Computed values

* AuCu5Sn4 [P1], neutral Cu interstitial, 30-atom cell: optPBE-vdW density of electronic states g(E) within roughly 0.4 eV on either side of the Fermi level 0.323 states/eV per atom
* LaMnF$_{5}$ [C2/c], iron substitutional on manganese, 1 out of 4: mBEEF (remark: not the ground state) calculated gap between the highest occupied and lowest unoccupied levels 0.991 eV
* (10-10) BaPt$_{2}$In surface [P6$_{3}$/mmc], d$_{slab}$ = 8.0 Å: r2SCAN+SOC (remark: doubtful) density of electronic states g(E) within roughly 0.2 eV on either side of the Fermi level 0.570 states/eV per atom
* (010) Ca$_{2}$Zn$_{3}$In surface [Cm], d$_{slab}$ = 4.5 Å: HSEsol calculated band-gap energy 0.00 eV
* (11-20) Cs$_{2}$KI$_{3}$ surface [P-3m1], d$_{slab}$ = 10.5 Å: HSE12s VBM depth below vacuum 5.93 eV
* CuSbF$_{6}$ [Fm-3m], neutral interstitial copper, 32-atom simulation cell: DFT-HSE06 net spin magnetic moment per cell 0.004 Bohr magnetons, maximum spin magnetic moment on a single atom 0.001 Bohr magnetons
* (100) MgBiS$_{2}$Br surface [C2/m], d$_{slab}$ = 12.6 Å: DFT-r2SCAN E$_{vac}$ − E$_{CBM}$ 3.87 eV
* NbCu2 [P6/mmm], (11-20) surface, 8.5 Å film: PET-OMAD-S (machine-learned potential) surface energy 2.05 J m⁻²
* (010) CoNi$_{2}$Te$_{2}$ surface [Ibam], d$_{slab}$ = 20.7 Å: DFT-PBEsol surface energy 0.47 J m⁻²
* TaW4 [I4/m], (100) surface, 10.7 Å film: EAM (force field) surface energy 2.79 J m⁻²
* K3FeO2 [P41212], S substituting for O, 1 in 8: DFT-r2SCAN net spin magnetic moment per cell 12 Bohr magnetons, maximum spin magnetic moment on a single atom 2.564 Bohr magnetons
* (110) TaMnCo$_{2}$ surface [Fm-3m], d$_{slab}$ = 4.2 Å: DFT-r2SCAN surface energy 2.74 J m⁻²
* Ca$_{2}$Mg$_{5}$As$_{3}$N$_{2}$ [I4/mmm], neutral calcium vacancy, 24-atom simulation cell: SG4 density of electronic states g(E) within roughly 0.4 eV on either side of the Fermi level 0.583 states/eV per atom
* (010) Y$_{5}$ZrN$_{6}$ surface [C2/m], d$_{slab}$ = 10.2 Å: DFT-r2SCAN calculated band-gap energy 0.00 eV
* Zr$_{15}$C$_{10}$N$_{2}$O$_{3}$ [Cm], near pair: DFT-r2SCAN (remark: doubtful) defect pairing energy (negative when pairing is favourable) 0.083 eV
* NbMo$_{5}$ [C2/m]: DFT-r2SCAN bulk elastic modulus 257 GPa
* B-V2O5 [C2/c], Pt substituting for V, 1 in 8: DFT-HSE06 calculated widest gap in the density of states around E$_{F}$ 1.747 eV, calculated gap between the highest occupied and lowest unoccupied levels 1.747 eV, net spin magnetic moment per cell 1 Bohr magnetons, maximum spin magnetic moment on a single atom 0.679 Bohr magnetons; vs lab value: undoped V2O5 (orthorhombic Pmmn): optical gap = 2.11 eV (powder, 300 K, UV-vis diffuse reflectance)
* (11-20) Ca$_{2}$LaAg$_{2}$Ge$_{2}$ surface [R-3m], d$_{slab}$ = 6.8 Å: DFT-PBEsol surface energy 0.98 J m⁻²
* (10-10) AuCuSn$_{2}$ surface [P-3m1], d$_{slab}$ = 11.0 Å: HSEsol (remark: doubtful: it includes the strain energy of another functional's geometry) surface energy 0.83 J m⁻²
* MgSc$_{5}$Ni$_{4}$ [P4/mmm]: MACE-MPA-0 (machine-learned potential) cell volume per atom 17.5 Å³ per atom
* (10-11) Fe$_{2}$Co$_{3}$ surface [R-3m], d$_{slab}$ = 8.5 Å: optPBE-vdW (remark: not the ground state) E$_{vac}$ − E$_{F}$ 4.73 eV
* Ca3RhCu [Pmmn]: r2SCAN+SOC (remark: doubtful: it includes the strain energy of another functional's geometry) formation energy -0.22 eV atom⁻¹
* In$_{7}$P$_{6}$Sb [P1], neutral interstitial antimony, pure-element reservoirs, 28-atom supercell: optB88-vdW (remark: doubtful: it includes the strain energy of another functional's geometry) formation energy 3.28 eV
* BaAgBi [P-6m2], As substituting for Bi, 25% As: DFT-PBEsol density of electronic states g(E) within roughly 0.4 eV on either side of the Fermi level 0.229 states/eV per atom